First-principles data

Crystal; Symmetry; Case; Method; Remark; Result; experiment
AuCaMg2; Cmcm; V_Mg⁰ defect, Mg-rich growth conditions; r²SCAN; -; energy of formation 1.34 eV; -
HfK2Se3; C2/m; -; r²SCAN+rVV10; -; ΔEf -1.57 eV per atom; -
orthorhombic antiperovskite OSiSr3; -; -; HSE; -; computed energy band gap 0.70 eV; band gap = 0.84 eV (powder, diffuse reflectance)
AcIr2In2; I4/mmm; -; r²SCAN+rVV10; -; ΔEf -0.55 eV per atom; -
ordered Mg0.5Hg0.5O; R-3m; -; r²SCAN; -; "modulus of rigidity (G) 29.4 GPa; elastic modulus 80.9 GPa"; -
Fe3GaGe2; P6/mmm; (0001) surface; r²SCAN; -; surface formation energy 1.55 J/m²; -
Cu2GeSeTe2; Cmc21; -; the study of doping limits (r²SCAN, against HSE06's band edges); -; "n-type doping limit below the CBM 0.00 eV; p-type Fermi-level pinning energy above the valence-band maximum -0.55 eV"; -
ordered CuInSe0.5S1.5; C2; Cr_In defect; r²SCAN, against HSE06's band edges; -; "donor CTL below the CB minimum 0.52 eV; energy separation between the deepest defect level and the nearest band edge 0.52 eV"; -
wolframite-type MnMoO4; P2/c; -; HSE; -; "computed Eg (direct) 2.94 eV; crystallographic density Dx 5.19 g cm⁻³; E_hull (compound itself excluded from the hull) 28 meV atom⁻¹"; MnMoO4 (α, C2/m): density = 4.02 g/cm³
AgGeP3Si; Cm; -; HSE; -; computed Eg (direct) 0.40 eV; -
Zn4Ti5SnO16; P1; no spin; r²SCANh; -; mean atomic volume 11.1 Å^3/atom; -
BFe2GaO5; Pbam; -; r²SCAN+U; -; incompressibility 177 GPa; -
Bi3O7Ta; C2221; -; r²SCAN+rVV10; -; computed energy band gap 2.70 eV; -
TbMn2Ge2; I4/mmm; -; r²SCAN; 4f moments left out; net magnetic moment μ 0.00 μB/atom; -
N5Sc4Ta; Immm; -; r²SCAN; -; "modulus of rigidity (G) 184 GPa; elastic modulus 440 GPa"; -
Fe2Ni15Y2; R-3m; -; r²SCAN; -; "modulus of rigidity (G) 87 GPa; elastic modulus 223 GPa"; -
Ca26O54Sr; I4/mmm; -; HSE; -; computed energy band gap 5.01 eV; -
Bi2MgTiO6; R3; -; HSE06 with spin-orbit coupling; -; computed energy band gap 3.66 eV; -
Sc2S3; Fddd; Zn on Sc's site; r²SCAN, against HSE06's band edges; -; "donor CTL below the CB minimum 1.61 eV; EA − EV 0.38 eV; energy separation between the deepest defect level and the nearest band edge 0.38 eV; defect PL peak position 1.11 eV; classical carrier capture barrier ΔEb 0.55 eV"; -
L12 Pt3Zr; -; -; r²SCAN; -; "crystallographic density Dx 17.27 g cm⁻³; E_hull (compound itself excluded from the hull) 14 meV atom⁻¹; cohesive energy 6.79 eV per atom; density of states at the Fermi level 0.11 per eV per atom"; -
Ti3Te2; I4/mmm; -; r²SCAN+rVV10; -; mean atomic volume 22.1 Å^3/atom; -
BaMn2O4; Pbcm; -; HSE; -; computed Eg (direct) 4.07 eV; -
Bi2O5Ti; P21; spin polarisation off; r²SCAN; -; computed Eg (direct) 3.28 eV; -
Pb3ZrTi2O9; Pmm2; -; HSE; -; ΔEf -2.42 eV per atom; -
CCaCsFO3; P-62m; -; r²SCAN; -; computed energy band gap 5.20 eV; -
Ba16HfO32Sn7; C2/m; -; r²SCANh; -; ΔEf -2.72 eV per atom; -
chalcopyrite AlCuS2; -; (1 1 0) surface; r²SCAN; on (110), next to Al and S; "Ea(H2* dissociation, r2SCAN) 0.89 eV; activation barrier Ea for dissociative adsorption of H2(g) calculated with the r2SCAN functional 0.816 eV; r2SCAN dissociative adsorption energy of H2 (adjacent fragments) -0.14 eV; TS energy for H2 bond scission calculated with the r2SCAN meta-GGA 0.82 eV"; -
Li2O6TeZr; R3; -; HSE; -; computed energy band gap 4.90 eV; band gap = 4.06 eV
Gd2O7Ti2; Fd-3m; -; HSE06 (on a learned potential's structures, which DFT didn't relax again where its forces were small, with any size correction from that potential's own relaxations, and in HSE06's lattice); here with no correction for the supercell's size; O vacancy migration barrier for 3D diffusion (HSE06) 0.43 eV; -
Fe3Ga3Si2; P-1; -; r²SCAN; -; ΔEf -0.04 eV per atom; -
Na2Se3Sn2; I213; -; r²SCAN; -; computed energy band gap 1.22 eV; -
AuZn4; I4/m; (1 2 1) surface; r²SCAN; -; surface formation energy 0.58 J/m²; -